Simulation summary

rev-vdW-DF2 run on TaSnSe4 (P-6m2) finished: calculated band gap = 0.00 eV
vdW-DF-cx run on HfAl (P-6m2) finished: density of states within about 0.2 eV of the Fermi level = 1.089 states/eV per atom, mean Fermi velocity = 3.732 10⁵ m/s
SevenNet-l3i5 (machine-learned potential) run on Zr2CN (R-3m) finished: volume = 12.7 Å³ per atom
LDA run on zinc-blende CdTe (F-43m) finished: mean electron effective mass = 0.04 electron masses [observed: electron mass 0.11 m_e (density-of-states)]
SevenNet-l3i5 (machine-learned potential) run on HfGeSi2O8 (P2) finished: bulk modulus = 184 GPa
WC+U run on VF2 (P4_2/mnm), under biaxial strain of -0.5% in the (001) plane finished: calculated band gap = 1.72 eV
r2SCAN run on CoNiAl2 (Fm-3m) finished: elastic Debye temperature = 627.1 K
PBEsol run on CoPd2NiGe4 (Pm), under biaxial strain of -0.5% in the (001) plane finished: density of states within about 0.2 eV of the Fermi level = 0.309 states/eV per atom, energy relative to the unstrained cell = 0.520 meV/atom, mean in-plane stress, positive in tension = -1.135 GPa
PBE+SOC run on ZrTiN2 (R-3m), P = 10 GPa finished: density of states within about 0.2 eV of the Fermi level = 0.381 states/eV per atom
HSE06@PBE run on ilmenite NaSbO3 finished: calculated smallest direct gap = 4.698 eV [observed: band gap 3.6 eV (ilmenite)]
RPBE run on anatase HfO2 (remark: doubtful: it includes the strain energy of another functional's geometry) finished: energy relative to the Pca21 structure = -67.77 meV/atom
TPSS run on Bi2Sb2SeS3Te2, 2D form (remark: doubtful) finished: ionization potential = 5.83 eV
PBE run on PbCO4 (P4/nbm) finished: volume = 11.6 Å³ per atom
AM05 run on MnSO4 (Cmcm), spins ferromagnetic finished: volume = 11.8 Å³ per atom [observed: MnSO4 (Cmcm): volume 12.09 Å³/atom (diffraction)]
r2SCAN run on BiPb2NbO6 (Pmm2) finished: mean electron effective mass = 0.57 electron masses
PBE run on Pt7NiGeSi7 (Pm), uniaxially strained by +1.2% along [010] finished: density of states within about 0.4 eV of the Fermi level = 0.276 states/eV per atom, energy relative to the unstrained cell = 0.860 meV/atom, uniaxial stress, positive in tension = 1.606 GPa